DFT results

GaHfPd$_2$ (space group Fm$\bar{3}$m, No. 225) by r2SCAN, harmonic → lowest zone-centre optical mode frequency calculated with r2SCAN (negative if imaginary) 77 cm-1, frequency of the top phonon branch at Γ at the r2SCAN level, ignoring LO-TO splitting 149 cm-1, softest cell-doubling zone-boundary phonon in r2SCAN (imaginary frequencies given as negative) 36 cm-1, most negative vibrational frequency with the r2SCAN meta-GGA (0 if all frequencies are real) -16 cm-1, highest phonon frequency calculated with r2SCAN 172 cm-1
AlNaTe$_2$ (space group I4/mcm, No. 140), element: Na by r2SCAN+rVV10, harmonic → lowest zone-centre optical mode frequency calculated with r2SCAN (negative if imaginary) 62 cm-1, frequency of the top phonon branch at Γ at the r2SCAN level, ignoring LO-TO splitting 346 cm-1, softest cell-doubling zone-boundary phonon in r2SCAN (imaginary frequencies given as negative) 30 cm-1, most negative vibrational frequency with the r2SCAN meta-GGA (0 if all frequencies are real) 0 cm-1, highest phonon frequency calculated with r2SCAN 369 cm-1, mode-averaged phonon frequency ω$_{avg}$ from the r2SCAN meta-GGA 140 cm-1
Ba2Zn(PO4)2 (space group C2/m) by r2SCAN, harmonic → lowest zone-centre optical mode frequency calculated with r2SCAN (negative if imaginary) 64 cm-1, frequency of the top phonon branch at Γ at the r2SCAN level, ignoring LO-TO splitting 1096 cm-1, softest cell-doubling zone-boundary phonon in r2SCAN (imaginary frequencies given as negative) 38 cm-1, most negative vibrational frequency with the r2SCAN meta-GGA (0 if all frequencies are real) 0 cm-1, highest phonon frequency calculated with r2SCAN 1147 cm-1, mode-averaged phonon frequency ω$_{avg}$ from the r2SCAN meta-GGA 424 cm-1
Ruddlesden-Popper Sr3Mo2O7 (space group I4/mmm) by r2SCAN, harmonic → lowest zone-centre optical mode frequency calculated with r2SCAN (negative if imaginary) 82 cm-1, frequency of the top phonon branch at Γ at the r2SCAN level, ignoring LO-TO splitting 652 cm-1, softest cell-doubling zone-boundary phonon in r2SCAN (imaginary frequencies given as negative) -11 cm-1, highest phonon frequency calculated with r2SCAN 683 cm-1
Ga$_2$Co$_3$Er (space group P6/mmm, No. 191) by r2SCAN, harmonic → lowest zone-centre optical mode frequency calculated with r2SCAN (negative if imaginary) 56 cm-1, frequency of the top phonon branch at Γ at the r2SCAN level, ignoring LO-TO splitting 298 cm-1, softest cell-doubling zone-boundary phonon in r2SCAN (imaginary frequencies given as negative) 46 cm-1, most negative vibrational frequency with the r2SCAN meta-GGA (0 if all frequencies are real) 0 cm-1, highest phonon frequency calculated with r2SCAN 306 cm-1, mode-averaged phonon frequency ω$_{avg}$ from the r2SCAN meta-GGA 166 cm-1
Sc$_7$GeS$_5$ (space group Cmcm, No. 63) by r2SCAN, harmonic → lowest zone-centre optical mode frequency calculated with r2SCAN (negative if imaginary) 46 cm-1, frequency of the top phonon branch at Γ at the r2SCAN level, ignoring LO-TO splitting 383 cm-1, softest cell-doubling zone-boundary phonon in r2SCAN (imaginary frequencies given as negative) 27 cm-1, most negative vibrational frequency with the r2SCAN meta-GGA (0 if all frequencies are real) 0 cm-1, highest phonon frequency calculated with r2SCAN 383 cm-1, mode-averaged phonon frequency ω$_{avg}$ from the r2SCAN meta-GGA 219 cm-1
LiI (space group Fm$\bar{3}$m, No. 225) by r2SCAN, harmonic → lowest zone-centre optical mode frequency calculated with r2SCAN (negative if imaginary) 125 cm-1, frequency of the top phonon branch at Γ at the r2SCAN level, ignoring LO-TO splitting 125 cm-1, softest cell-doubling zone-boundary phonon in r2SCAN (imaginary frequencies given as negative) 47 cm-1, most negative vibrational frequency with the r2SCAN meta-GGA (0 if all frequencies are real) 0 cm-1, highest phonon frequency calculated with r2SCAN 304 cm-1, mode-averaged phonon frequency ω$_{avg}$ from the r2SCAN meta-GGA 118 cm-1 [measured: LiI (Fm-3m): highest zone-centre phonon = 144 cm⁻¹ (film, far-infrared transmission)]
Th2Ni3P4 (space group P-4m2) by r2SCAN, harmonic → lowest zone-centre optical mode frequency calculated with r2SCAN (negative if imaginary) -67 cm-1, frequency of the top phonon branch at Γ at the r2SCAN level, ignoring LO-TO splitting 355 cm-1, softest cell-doubling zone-boundary phonon in r2SCAN (imaginary frequencies given as negative) -60 cm-1, most negative vibrational frequency with the r2SCAN meta-GGA (0 if all frequencies are real) -67 cm-1, highest phonon frequency calculated with r2SCAN 361 cm-1
GdScO3 (space group Pnma) by harmonic phonons (r2SCAN, with PBEsol's Born charges) → lowest zone-centre optical mode frequency calculated with r2SCAN (negative if imaginary) 84 cm-1, frequency of the top phonon branch at Γ at the r2SCAN level, ignoring LO-TO splitting 664 cm-1, softest cell-doubling zone-boundary phonon in r2SCAN (imaginary frequencies given as negative) 52 cm-1, most negative vibrational frequency with the r2SCAN meta-GGA (0 if all frequencies are real) 0 cm-1, highest phonon frequency calculated with r2SCAN 664 cm-1, mode-averaged phonon frequency ω$_{avg}$ from the r2SCAN meta-GGA 325 cm-1 [measured: highest zone-centre phonon = 669 cm⁻¹ (single crystal, polarized Raman scattering at room temperature)]
B27 TiSi by r2SCAN, harmonic → lowest zone-centre optical mode frequency calculated with r2SCAN (negative if imaginary) 174 cm-1, frequency of the top phonon branch at Γ at the r2SCAN level, ignoring LO-TO splitting 464 cm-1, softest cell-doubling zone-boundary phonon in r2SCAN (imaginary frequencies given as negative) 115 cm-1, most negative vibrational frequency with the r2SCAN meta-GGA (0 if all frequencies are real) 0 cm-1, highest phonon frequency calculated with r2SCAN 465 cm-1, mode-averaged phonon frequency ω$_{avg}$ from the r2SCAN meta-GGA 297 cm-1
TiZn$_2$ON$_2$ (space group P2$_1$, No. 4) by r2SCAN, harmonic → lowest zone-centre optical mode frequency calculated with r2SCAN (negative if imaginary) 112 cm-1, frequency of the top phonon branch at Γ at the r2SCAN level, ignoring LO-TO splitting 767 cm-1, softest cell-doubling zone-boundary phonon in r2SCAN (imaginary frequencies given as negative) 85 cm-1, most negative vibrational frequency with the r2SCAN meta-GGA (0 if all frequencies are real) 0 cm-1, highest phonon frequency calculated with r2SCAN 821 cm-1, mode-averaged phonon frequency ω$_{avg}$ from the r2SCAN meta-GGA 365 cm-1
Sr$_2$OCN$_2$ (space group R$\bar{3}$m, No. 166) by r2SCAN, harmonic → lowest zone-centre optical mode frequency calculated with r2SCAN (negative if imaginary) 75 cm-1, frequency of the top phonon branch at Γ at the r2SCAN level, ignoring LO-TO splitting 2135 cm-1, softest cell-doubling zone-boundary phonon in r2SCAN (imaginary frequencies given as negative) 18 cm-1, most negative vibrational frequency with the r2SCAN meta-GGA (0 if all frequencies are real) 0 cm-1, highest phonon frequency calculated with r2SCAN 2219 cm-1, mode-averaged phonon frequency ω$_{avg}$ from the r2SCAN meta-GGA 419 cm-1
LuTi2N (space group Cmmm) by r2SCAN, harmonic → lowest zone-centre optical mode frequency calculated with r2SCAN (negative if imaginary) 150 cm-1, frequency of the top phonon branch at Γ at the r2SCAN level, ignoring LO-TO splitting 567 cm-1, softest cell-doubling zone-boundary phonon in r2SCAN (imaginary frequencies given as negative) 67 cm-1, most negative vibrational frequency with the r2SCAN meta-GGA (0 if all frequencies are real) 0 cm-1, highest phonon frequency calculated with r2SCAN 572 cm-1, mode-averaged phonon frequency ω$_{avg}$ from the r2SCAN meta-GGA 267 cm-1
InCd$_2$NaTe$_4$ (space group I$\bar{4}$2m, No. 121) by r2SCAN+rVV10, harmonic → lowest zone-centre optical mode frequency calculated with r2SCAN (negative if imaginary) 30 cm-1, frequency of the top phonon branch at Γ at the r2SCAN level, ignoring LO-TO splitting 189 cm-1, softest cell-doubling zone-boundary phonon in r2SCAN (imaginary frequencies given as negative) 23 cm-1, most negative vibrational frequency with the r2SCAN meta-GGA (0 if all frequencies are real) 0 cm-1, highest phonon frequency calculated with r2SCAN 198 cm-1, mode-averaged phonon frequency ω$_{avg}$ from the r2SCAN meta-GGA 107 cm-1
antiperovskite AlSc$_3$N by r2SCAN, harmonic → lowest zone-centre optical mode frequency calculated with r2SCAN (negative if imaginary) 227 cm-1, frequency of the top phonon branch at Γ at the r2SCAN level, ignoring LO-TO splitting 506 cm-1, softest cell-doubling zone-boundary phonon in r2SCAN (imaginary frequencies given as negative) 107 cm-1, most negative vibrational frequency with the r2SCAN meta-GGA (0 if all frequencies are real) 0 cm-1, highest phonon frequency calculated with r2SCAN 522 cm-1, mode-averaged phonon frequency ω$_{avg}$ from the r2SCAN meta-GGA 279 cm-1
GaCu$_3$S$_4$ (space group I$\bar{4}$2m, No. 121) by r2SCAN, harmonic → lowest zone-centre optical mode frequency calculated with r2SCAN (negative if imaginary) 97 cm-1, frequency of the top phonon branch at Γ at the r2SCAN level, ignoring LO-TO splitting 347 cm-1, softest cell-doubling zone-boundary phonon in r2SCAN (imaginary frequencies given as negative) 67 cm-1, most negative vibrational frequency with the r2SCAN meta-GGA (0 if all frequencies are real) 0 cm-1, highest phonon frequency calculated with r2SCAN 348 cm-1, mode-averaged phonon frequency ω$_{avg}$ from the r2SCAN meta-GGA 213 cm-1
As$_2$TeSe$_2$ (space group P2$_1$/c, No. 14) by r2SCAN+rVV10, harmonic → lowest zone-centre optical mode frequency calculated with r2SCAN (negative if imaginary) 21 cm-1, frequency of the top phonon branch at Γ at the r2SCAN level, ignoring LO-TO splitting 270 cm-1, softest cell-doubling zone-boundary phonon in r2SCAN (imaginary frequencies given as negative) 15 cm-1, most negative vibrational frequency with the r2SCAN meta-GGA (0 if all frequencies are real) 0 cm-1, highest phonon frequency calculated with r2SCAN 270 cm-1, mode-averaged phonon frequency ω$_{avg}$ from the r2SCAN meta-GGA 137 cm-1
Al$_2$HgSb$_2$O$_7$ (space group R32, No. 155) by r2SCAN, harmonic → lowest zone-centre optical mode frequency calculated with r2SCAN (negative if imaginary) 35 cm-1, frequency of the top phonon branch at Γ at the r2SCAN level, ignoring LO-TO splitting 955 cm-1, softest cell-doubling zone-boundary phonon in r2SCAN (imaginary frequencies given as negative) -27 cm-1, most negative vibrational frequency with the r2SCAN meta-GGA (0 if all frequencies are real) -27 cm-1, highest phonon frequency calculated with r2SCAN 985 cm-1
CdAs2 (space group I4122) by r2SCAN+rVV10, harmonic → lowest zone-centre optical mode frequency calculated with r2SCAN (negative if imaginary) 50 cm-1, frequency of the top phonon branch at Γ at the r2SCAN level, ignoring LO-TO splitting 258 cm-1, softest cell-doubling zone-boundary phonon in r2SCAN (imaginary frequencies given as negative) 26 cm-1, most negative vibrational frequency with the r2SCAN meta-GGA (0 if all frequencies are real) 0 cm-1, highest phonon frequency calculated with r2SCAN 264 cm-1, mode-averaged phonon frequency ω$_{avg}$ from the r2SCAN meta-GGA 144 cm-1
Rb$_2$TeS$_4$ (space group C2/m, No. 12) by r2SCAN+rVV10, harmonic → lowest zone-centre optical mode frequency calculated with r2SCAN (negative if imaginary) 43 cm-1, frequency of the top phonon branch at Γ at the r2SCAN level, ignoring LO-TO splitting 480 cm-1, softest cell-doubling zone-boundary phonon in r2SCAN (imaginary frequencies given as negative) 33 cm-1, most negative vibrational frequency with the r2SCAN meta-GGA (0 if all frequencies are real) 0 cm-1, highest phonon frequency calculated with r2SCAN 481 cm-1, mode-averaged phonon frequency ω$_{avg}$ from the r2SCAN meta-GGA 155 cm-1
ZnBeO2 (space group I-42d) by r2SCAN, harmonic → lowest zone-centre optical mode frequency calculated with r2SCAN (negative if imaginary) 174 cm-1, frequency of the top phonon branch at Γ at the r2SCAN level, ignoring LO-TO splitting 722 cm-1, softest cell-doubling zone-boundary phonon in r2SCAN (imaginary frequencies given as negative) 114 cm-1, most negative vibrational frequency with the r2SCAN meta-GGA (0 if all frequencies are real) 0 cm-1, highest phonon frequency calculated with r2SCAN 903 cm-1, mode-averaged phonon frequency ω$_{avg}$ from the r2SCAN meta-GGA 464 cm-1
Pt$_2$MnTi (space group I4/mmm, No. 139) by r2SCAN, harmonic → lowest zone-centre optical mode frequency calculated with r2SCAN (negative if imaginary) 91 cm-1, frequency of the top phonon branch at Γ at the r2SCAN level, ignoring LO-TO splitting 260 cm-1, softest cell-doubling zone-boundary phonon in r2SCAN (imaginary frequencies given as negative) 67 cm-1, most negative vibrational frequency with the r2SCAN meta-GGA (0 if all frequencies are real) 0 cm-1, highest phonon frequency calculated with r2SCAN 288 cm-1, mode-averaged phonon frequency ω$_{avg}$ from the r2SCAN meta-GGA 157 cm-1
Sr$_2$CN$_2$F$_2$ (space group P$\bar{3}$m1, No. 164) by r2SCAN+rVV10, harmonic → lowest zone-centre optical mode frequency calculated with r2SCAN (negative if imaginary) 68 cm-1, frequency of the top phonon branch at Γ at the r2SCAN level, ignoring LO-TO splitting 2120 cm-1, softest cell-doubling zone-boundary phonon in r2SCAN (imaginary frequencies given as negative) -5 cm-1, highest phonon frequency calculated with r2SCAN 2185 cm-1
Bi$_2$Ba$_5$O$_2$ (space group P4/mmm, No. 123) by r2SCAN+rVV10, harmonic → lowest zone-centre optical mode frequency calculated with r2SCAN (negative if imaginary) 40 cm-1, frequency of the top phonon branch at Γ at the r2SCAN level, ignoring LO-TO splitting 356 cm-1, softest cell-doubling zone-boundary phonon in r2SCAN (imaginary frequencies given as negative) 15 cm-1, most negative vibrational frequency with the r2SCAN meta-GGA (0 if all frequencies are real) 0 cm-1, highest phonon frequency calculated with r2SCAN 356 cm-1, mode-averaged phonon frequency ω$_{avg}$ from the r2SCAN meta-GGA 112 cm-1
Ag2InAlSe4 (space group I-4) by r2SCAN+rVV10, harmonic → lowest zone-centre optical mode frequency calculated with r2SCAN (negative if imaginary) 20 cm-1, frequency of the top phonon branch at Γ at the r2SCAN level, ignoring LO-TO splitting 353 cm-1, softest cell-doubling zone-boundary phonon in r2SCAN (imaginary frequencies given as negative) 21 cm-1, most negative vibrational frequency with the r2SCAN meta-GGA (0 if all frequencies are real) 0 cm-1, highest phonon frequency calculated with r2SCAN 369 cm-1, mode-averaged phonon frequency ω$_{avg}$ from the r2SCAN meta-GGA 147 cm-1
Th$_2$MnN$_3$ (space group Immm, No. 71) by r2SCAN, harmonic → lowest zone-centre optical mode frequency calculated with r2SCAN (negative if imaginary) 104 cm-1, frequency of the top phonon branch at Γ at the r2SCAN level, ignoring LO-TO splitting 692 cm-1, softest cell-doubling zone-boundary phonon in r2SCAN (imaginary frequencies given as negative) 68 cm-1, most negative vibrational frequency with the r2SCAN meta-GGA (0 if all frequencies are real) 0 cm-1, highest phonon frequency calculated with r2SCAN 783 cm-1, mode-averaged phonon frequency ω$_{avg}$ from the r2SCAN meta-GGA 292 cm-1
perovskite ScYO$_3$ by r2SCAN, harmonic → lowest zone-centre optical mode frequency calculated with r2SCAN (negative if imaginary) 96 cm-1, frequency of the top phonon branch at Γ at the r2SCAN level, ignoring LO-TO splitting 667 cm-1, softest cell-doubling zone-boundary phonon in r2SCAN (imaginary frequencies given as negative) 43 cm-1, most negative vibrational frequency with the r2SCAN meta-GGA (0 if all frequencies are real) 0 cm-1, highest phonon frequency calculated with r2SCAN 705 cm-1, mode-averaged phonon frequency ω$_{avg}$ from the r2SCAN meta-GGA 340 cm-1
ThRu (space group Cmcm) by r2SCAN, harmonic → lowest zone-centre optical mode frequency calculated with r2SCAN (negative if imaginary) 73 cm-1, frequency of the top phonon branch at Γ at the r2SCAN level, ignoring LO-TO splitting 148 cm-1, softest cell-doubling zone-boundary phonon in r2SCAN (imaginary frequencies given as negative) 20 cm-1, most negative vibrational frequency with the r2SCAN meta-GGA (0 if all frequencies are real) 0 cm-1, highest phonon frequency calculated with r2SCAN 168 cm-1, mode-averaged phonon frequency ω$_{avg}$ from the r2SCAN meta-GGA 99 cm-1